PET-MAD-S 1.6+D3(BJ) (machine-learned potential) run on ScSb3Se2Te4 [Pm, No. 6] finished: atomic volume = 30.4 Å³/atom
PBEsol run on PtPdGe2 [Pmc21, No. 26] finished: atomic volume = 16.0 Å³/atom
PET-OMAD-S (machine-learned potential) run on NbInN2 [P4/mmm] finished: atomic volume = 11.6 Å³/atom
PBEsol run on CoPd [C2/m] finished: atomic volume = 12.7 Å³/atom
rVV10 run on TiMoS4 [P-1, No. 2] finished: atomic volume = 18.8 Å³/atom
PBE run on Mg2ZnHgSeTe3 [Aem2] finished: atomic volume = 31.9 Å³/atom
PET-MAD-S 1.6 (machine-learned potential) run on HfVZn6 [P4/mmm] finished: atomic volume = 14.7 Å³/atom
PBE run on CdSn2Te3 [P-3m1, No. 164] finished: atomic volume = 31.5 Å³/atom
LDA run on CsCaBrCl2 [P4/mmm] finished: atomic volume = 30.9 Å³/atom
PBEsol run on Ni6BSi2 [P-62m, No. 189] finished: atomic volume = 10.0 Å³/atom; vs experimental value: volume = 10.38 Å³/atom (diffraction)
MACE-MPA-0 (machine-learned potential) run on Ti4MoW3C4N4 [P3m1] finished: atomic volume = 10.1 Å³/atom
PBEsol run on HfTiSi2Ge2 [P2, No. 3] finished: atomic volume = 15.6 Å³/atom
PBEsol run on Zn4Te2SSe [Amm2, No. 38] finished: atomic volume = 24.2 Å³/atom
vdW-DF run on W2S3Se [Pm, No. 6] finished: atomic volume = 20.7 Å³/atom
r2SCAN+rVV10 run on α-Mg finished: atomic volume = 22.3 Å³/atom; vs experimental value: volume = 23.79 Å³/atom (diffraction)
PET-OMat-S (machine-learned potential) run on PtPdNi2Si3Ge [Pm] finished: atomic volume = 14.0 Å³/atom
GFN1-xTB (tight binding) run on CoNiSi4 [P4/mmm, No. 123] finished: atomic volume = 14.2 Å³/atom
PET-OMAD-S (machine-learned potential) run on Hg2AlIn3Se8 [C2, No. 5] finished: atomic volume = 27.7 Å³/atom
optB88-vdW run on Pb2Si3CGe4 [Cm, No. 8] finished: atomic volume = 22.5 Å³/atom
PBE run on InAl3 [Pmmm, No. 47] finished: atomic volume = 19.4 Å³/atom
PBEsol run on Rb2ScTlCl6 [Fm-3m, No. 225] finished: atomic volume = 32.2 Å³/atom
SevenNet-l3i5 (machine-learned potential) run on Sr4AlGaTa2O12 [P4/m, No. 83] finished: atomic volume = 12.5 Å³/atom
PET-OMAD-S (machine-learned potential) run on AgInSn [Amm2] finished: atomic volume = 22.5 Å³/atom
PBEsol run on CSi7 [Cm, No. 8] finished: atomic volume = 17.2 Å³/atom
PET-MAD-S 1.6 (machine-learned potential) run on Ge2BiSbSe5 [Cm, No. 8] finished: atomic volume = 28.1 Å³/atom
r2SCAN run on B2PN [P-4m2, No. 115] finished: atomic volume = 8.7 Å³/atom
PBE run on GaAl3Sb4 [R3m, No. 160] finished: atomic volume = 30.2 Å³/atom
PET-MAD-S 1.6 (machine-learned potential) run on NbWO4 [Cmmm, No. 65] finished: atomic volume = 11.4 Å³/atom
PBE run on InGa2AuSb4 [Pm, No. 6] finished: atomic volume = 31.5 Å³/atom
PBE+D3(BJ) run on Be2PI [R3m, No. 160] finished: atomic volume = 19.6 Å³/atom
PBEsol run on HfZrN2 [P-6m2, No. 187] finished: atomic volume = 11.6 Å³/atom
PBE run on Ta2Nb2C3N [Cmm2] finished: atomic volume = 11.4 Å³/atom